C4H8I4Sn in P-421c / DFT (LDA) / volume per atom: 16.8 Å³ per atom [experimental value: volume 19.25 Å³/atom (298 K, diffraction)]
CaAu4Bi4 in I4/m, tetragonal / HSEsol / volume per atom: 26.0 Å³ per atom
Pd3Mg7 in Im-3m, cubic / mBEEF / volume per atom: 19.6 Å³ per atom
Ti3Rh6MnFe2 in C2/m, monoclinic / PET-OMat-S (machine-learned potential) (remark: not the ground state) / volume per atom: 14.0 Å³ per atom
HgZn4S3Se2 in Imm2, -1.2% biaxial strain in the (100) plane / DFT-PBEsol / volume per atom: 21.3 Å³ per atom
TiV3Mn4 in Fmmm, orthorhombic / DFT-PBEsol / volume per atom: 11.7 Å³ per atom
PbSiC2 in Pmm2, orthorhombic / r2SCAN+rVV10 / volume per atom: 15.7 Å³ per atom
CsLi2AsO4 in I-42m / hybrid DFT (HSE06) / volume per atom: 14.8 Å³ per atom
Fe2AsO in Imma, orthorhombic / DFT-PBEsol / volume per atom: 14.5 Å³ per atom
Ba2TiRuO6 in P4/mmm, tetragonal, P4/mmm order with 33% unlike pairs / PET-OMat-S (machine-learned potential) / volume per atom: 13.2 Å³ per atom
RhAs in Pnma, orthorhombic, +0.8% uniaxial strain along [001] / DFT (r2SCAN) / volume per atom: 15.7 Å³ per atom [experimental value: unstrained RhAs (Pnma): volume 15.09 Å³/atom (diffraction)]
CaCdCu4O6 in Pmm2, orthorhombic / MACE-MPA-0 (machine-learned potential) / volume per atom: 12.7 Å³ per atom
Ge3Si6C in Imm2 / DFT-PBEsol / volume per atom: 18.6 Å³ per atom
TaMnNi5Rh in Pmmm, orthorhombic, -0.8% uniaxial strain along [010] / DFT-PBEsol / volume per atom: 11.8 Å³ per atom
Fe4PtNi3 in C2/m, monoclinic / EAM (force field) / volume per atom: 11.5 Å³ per atom
C30H16N9 in P-1, triclinic / r2SCAN+D3(BJ) / volume per atom: 11.1 Å³ per atom [experimental value: volume 11.43 Å³/atom (100 K, diffraction)]
A15 Zr3Au, -1.5% biaxial strain in the (111) plane / DFT-PBEsol / volume per atom: 19.9 Å³ per atom [experimental value: unstrained Zr3Au (Pm-3n): volume 20.64 Å³/atom (diffraction)]
KRbSe2O8F2 in P1, triclinic, -1% biaxial strain in the (010) plane / DFT-PBEsol / volume per atom: 16.7 Å³ per atom
Cd2Mg2SeTe3 in P3m1 / DFT (r2SCAN) / volume per atom: 32.6 Å³ per atom
Mn6GaSn in P4/mmm, tetragonal / DFT-PBEsol (remark: not the ground state; doubtful: the cells may be in different spin or electronic states, so their differences needn't come from the stated change) / volume per atom: 12.7 Å³ per atom
CrPt12Sn3 in P4/mmm / SevenNet-l3i5 (machine-learned potential) / volume per atom: 16.4 Å³ per atom
ScRh in P4/mmm, tetragonal / PET-OMat-S (machine-learned potential) / volume per atom: 16.9 Å³ per atom [experimental value: ScRh (Pm-3m): volume 16.45 Å³/atom (diffraction)]
K2CoTe2 in Ibam, orthorhombic, spins alternating (010) planes / DFT-PBEsol / volume per atom: 32.7 Å³ per atom
La3B2C2N2 in C2/m, monoclinic, -0.5% biaxial strain in the (100) plane / DFT-PBEsol / volume per atom: 15.2 Å³ per atom